Simulation summary

crystal & space group & system & functional & remark & theoretical VBM–CBM gap [eV] & experimental value \\
\hline
selenium (Se) & P3$_{1}$21 & -3% biaxial strain in the (0001) plane & AM05 & doubtful: the gap is so narrow that the bands may be crossed or inverted & 0.1 & unstrained Se (P3121): band gap 1.8 eV (0 K) \\
Pt$_{2}$NiAg$_{2}$Cu$_{7}$ & Pmmm & - & PBEsol & - & 0.0 & - \\
ordered Mg$_{0.5}$Hg$_{0.5}$O & Amm2 & - & LDA & - & 0.0 & - \\
zinc silicon nitride (ZnSiN$_{2}$) & P3m1 & at 4.5 GPa & HSE06 & - & 2.0 & - \\
rutile hafnia & - & +2% uniaxial strain along [110] & HSE06@PBE & - & 5.8 & unstrained HfO2 (phase not stated): band gap 6.0 eV \\
ordered W$_{0.25}$Mo$_{0.75}$N & C2/m & -1.5% uniaxial strain along [010] & r2SCAN & - & 0.0 & - \\
Ba$_{2}$ZnSb$_{2}$ & Ibam & +1% biaxial strain in the (001) plane & PBE & - & 0.5 & - \\
ZnIn2HfO6 & R-3 & - & HSE06@PBE & - & 3.7 & - \\
hexagonal molybdenum phosphide & - & -1.2% biaxial strain in the (0001) plane & PBE & - & 0.0 & unstrained MoP (P-6m2): band gap 0 eV (a metal, no gap) \\
HfSTe & P-3m1 & on the lattice of MoSTe & vdW-DF & - & 0.0 & - \\
ordered Hf$_{0.5}$Zr$_{0.5}$O$_{2}$ & P-4m2 & -1.6% biaxial strain in the (001) plane & PBE & - & 4.4 & - \\
Fe2Co3Cu3 & P4mm & +1.2% biaxial strain in the (001) plane & LDA & - & 0.0 & - \\
3R-WS2 & R3m & - & GW (G₀W₀@PBE) & - & 1.4 & optical gap 2.07 eV (3R) \\
Al2SeS & Pmn21 & - & HSE06@PBE & - & 2.5 & - \\
Ga$_{5}$P$_{2}$As$_{2}$Sb & Cm & -1% biaxial strain in the (001) plane & PBEsol & - & 0.5 & - \\
ordered In$_{0.25}$Ga$_{0.75}$Te & P3m1 & +1% uniaxial strain along [1-100] & PBE+D3(BJ) & - & 0.2 & - \\